DFT results

[r2SCAN+rVV10] AlMg2NaSe4 [#121] (remark: doubtful): hole mass (harmonic mean over directions) = 1.648 m_e
[r²SCAN] rutile-type ZrO2 [P42/mnm]: calculated band gap = 4.1 eV; vs observed: ZrO2 (P21/c): band gap 5.5 eV
[mTASK] Sr2SbBr(101) [#141], 11.6 Å film: ionization energy = 2.5 eV
[HSE06] AlV4MgC2 [#187]: density of states within about 0.2 eV of the Fermi level = 0.450 states/eV per atom
[LDA] ordered CdS0.5Se0.5 [#160]: calculated widest gap near the Fermi level = 0.372 eV, calculated gap between filled and empty levels = 0.372 eV
[vdW-DF2] CuRu6Ta5 [#71] (remark: doubtful: it includes the strain energy of another functional's geometry): formation energy = -0.3 eV/atom
[mBEEF] HfTiNi2Cu2Ga2 [P-4m2]: density of states within about 0.4 eV of the Fermi level = 0.426 states/eV per atom
[SOGGA11] InCo8Zr3 [#156], substitutional hafnium on the zirconium site (next to 12 Co and 4 Zr), 16.7% Hf: density of states within about 0.4 eV of the Fermi level = 1.329 states/eV per atom, spin polarisation near the Fermi level = -16.27 %, net spin moment of the cell = 6.957 μB, largest spin moment on one atom = 0.577 μB
[r²SCAN] Fe10O11 [#2], substitutional osmium on the iron site (site 3 of 5), 1 in 20 (remark: not the ground state): density of states within about 0.4 eV of the Fermi level = 0.284 states/eV per atom, spin polarisation near the Fermi level = -99.65 %, net spin moment of the cell = 80 μB, largest spin moment on one atom = 3.747 μB
[PET-OMAD-S (machine-learned potential)] Bi3As5Se12 [#6]: formation energy = -0.2 eV/atom
[GGA-PBEsol] NbTa11 [#12], neutral tantalum-site vacancy (site 2 of 5), 36-atom cell: density of states within about 0.4 eV of the Fermi level = 1.277 states/eV per atom
[BEEF-vdW] SnHgCu2Se2Te2 [#42]: density of states within about 0.4 eV of the Fermi level = 0.167 states/eV per atom
[HSE06] SnNi2Y2, film, in (010) orientation,, about 11 Å thick: work function = 3.7 eV
[r²SCAN] V2Se3 [#12], atomically thin sheet, 1 layer (remark: doubtful: the smearing may have much effect on the result): work function = 5.1 eV
[HSE06+D3(BJ)] SnHf2S3Se3 [#156], neutral sulfur-site vacancy (site 2 of 3), 63-atom cell: calculated widest gap near the Fermi level = 0.998 eV, calculated gap between filled and empty levels = 0.998 eV
[r2SCAN+rVV10] Al5Cu4Rh [#83]: formation energy = -0.4 eV/atom
[HSE06+D3(BJ)] ScCl2Br [#12]: calculated band gap = 4.6 eV
[r²SCAN] ordered InP0.375As0.625 [#160], neutral indium-site vacancy (site 3 of 8), 48-atom cell (remark: doubtful: the moment doesn't fit the electron count, so bands are partly filled on this k-mesh): net spin moment of the cell = 2.187 μB, largest spin moment on one atom = 0.412 μB
[r2SCAN+SOC] ordered InP0.625As0.25Sb0.125 [#38], neutral phosphorus-on-indium antisite defect (site 4 of 4), 32-atom cell, from the pure elements (remark: doubtful: it includes the strain energy of another functional's geometry): formation energy = 2.6 eV
[r²SCAN] Ag2PdCa3 [#123], neutral calcium-site vacancy (14-fold site), 24-atom cell, from the pure elements (remark: doubtful): formation energy = 1.4 eV
[r²SCAN] Ag3Au12Pd [#123], neutral gold-on-silver antisite defect (site 2 of 2), 32-atom cell: density of states within about 0.4 eV of the Fermi level = 0.294 states/eV per atom
[r²SCAN] Zn3TiSc2(101) [#123], 12.3 Å film: surface energy = 1.8 J/m2
[GGA-PBEsol] MoV2TiN4 [#156], neutral vanadium-site vacancy (site 2 of 2), 32-atom cell, from the pure elements: formation energy = 2.9 eV
[MGGAC] Ga3ZnZr2 [#166], substitutional yttrium on the zirconium site, 1 in 8: density of states within about 0.4 eV of the Fermi level = 0.439 states/eV per atom